DFT results

ordered GaSb0.75P0.25 (P-43m) / revPBE+D3(BJ) (remark: doubtful) / DOS within ~0.4 eV of E_F: 0.037 states/eV per atom
Y4Sb2S3 (P-6m2) / GGA-PBEsol / volume per atom: 27 Å^3/atom
ordered Sn0.75Ge0.25O2 (Cmmm), Nb_Sn (site 1 of 2), 1 in every 6 substituted / GGA-PBEsol / substitution energy E_sub: -2.5 eV
Heusler FeCo2Ge (Fm-3m), Va_Ge⁰, 32-atom cell, μ_i = μ_i(pure element) / GGA-PBEsol / formation energy E_f: 2.0 eV
AlW2 (001) surface (Fmmm), 6.5 Å thick film / GGA-PBE / vacuum work function: 5.6 eV
tetragonal ZnF2 / r2SCAN meta-GGA / volume per atom: 12 Å^3/atom; vs measured: volume = 11.56 Å³/atom (293 K, diffraction)
Ta2Si (I4/mcm) / LAK / DOS within ~0.4 eV of E_F: 0.516 states/eV per atom
Ag2In (11-20) surface (R3m), 4.5 Å thick film / MACE-MPA-0 (machine-learned potential) / E_surf: 0.6 J/m²